Simulation summary

formula & symmetry & case & method & remark & result & measured \\
\hline
LuSeF & P4/nmm & - & r2SCAN+D3(BJ) & - & static dielectric constant κ 17.0 & - \\
Ga7P3N2Sb2 & R3m & - & PET-OMat-S (machine-learned potential) & - & lowest zone-center optical phonon frequency (negative if imaginary) 10.18 cm⁻¹ & - \\
Hf2V2W3 & R-3m & - & HSE & - & density of states within about 0.2 eV of the Fermi energy 0.694 states/eV per atom & - \\
HfLi3Se6Zr2 & P-31m & - & rSCAN & - & density of states within about 0.4 eV of the Fermi energy 0.396 states/eV per atom & - \\
BeHg3S4 & I-42m & -1% equibiaxial strain in (001) & evGW0@r2SCAN & - & computed Eg 1.38 eV & - \\
CrIn2SbO8 & Cmmm & - & HSE & without LO-TO splitting & ω_max(Γ) 799 cm⁻¹ & - \\
As4Se3Te3 & Cm & -1% equibiaxial strain in (100) & evGW@r2SCAN & - & computed Eg 0.80 eV & unstrained As2Se1.5Te1.5 (alloy, amorphous): optical gap = 0.94 eV (optical absorption edge) \\
chalcopyrite CdSb2Sn & - & +2.4% equibiaxial strain in (100) & r²SCAN & - & mean atomic volume 35.7 Å³ per atom & - \\
BeS2Zn & P-4m2 & - & r²SCAN & - & heat of formation -1.07 eV/atom & - \\
A15 Cr3Pt & Pm-3n & - & optB86b-vdW & - & mean atomic volume 12.5 Å³ per atom & volume = 13.03 Å³/atom (diffraction) \\
NaRhS2 & R-3m & - & HISS & - & computed minimum direct band gap 2.976 eV; hole conductivity effective mass (directional harmonic mean) 1.768 m0; G_VRH 42.77 GPa; Hill-averaged Young's modulus 108.4 GPa; single-crystal elastic constant C11 184.4 GPa; single-crystal elastic constant C12 54.68 GPa & - \\
AgCoTe4 & P2/m & under 1 GPa & GGA-PBEsol & - & lowest zone-center optical phonon frequency (negative if imaginary) 66.68 cm⁻¹ & - \\
iron monoaluminide (FeAl) & Imma & - & GGA-PBEsol & without LO-TO splitting & ω_max(Γ) 385 cm⁻¹ & - \\
LaPt2Zn2 & Fmmm & - & HSE & - & computed Eg 0.00 eV & - \\
L12 CrPt3 & Pm-3m & - & AM05 & - & total magnetic moment per atom 0.66 Bohr magnetons per atom & saturation moment per atom = 0.63 μB (spontaneous magnetization) \\
Al5P3Sb2 & I-4m2 & - & BEEF-vdW & - & conduction-band effective mass 0.37 m0 & - \\